Within r2SCAN meta-GGA, Ru3Al2Si [Cmmm] (+3% biaxial strain in the (100) plane) is found to have a volume of 13.4 Å³ per atom.

Within r2SCAN meta-GGA, orthorhombic AgMnSnSe₄ [Imma] (remark: doubtful) is found to have a volume of 24.3 Å³ per atom.

Within DFT (PBEsol), orthorhombic Ag₃Zn₆Ga₂BO₁₂ [I222] (+2.25% biaxial strain in the (010) plane) is found to have a volume of 11.8 Å³ per atom.

Within r2SCAN+rVV10, SnGeSeTe [Pm] (+3% biaxial strain in the (001) plane) is found to have a volume of 29.2 Å³ per atom.

tetragonal Ni₂AgAl₄ [I4mm] was studied in r2SCAN meta-GGA, where its volume equals 13.7 Å³ per atom.

orthorhombic Ca₂Co₂SiN [Immm] (-0.5% biaxial strain in the (010) plane) was studied in r2SCAN meta-GGA, where its volume equals 16.3 Å³ per atom.

cubic CrIr₇ [Fm3̄m] (+3% biaxial strain in the (111) plane) was studied in DFT-LDA, where its volume equals 14.2 Å³ per atom.

When Cs2CdI4 (P21/m) is measured, the volume is 48.66 Å³/atom (295 K, diffraction). α-Cs₂CdI₄ was studied in PET-MAD-S 1.6+D3(BJ) (machine-learned potential), where its volume equals 47.5 Å³ per atom.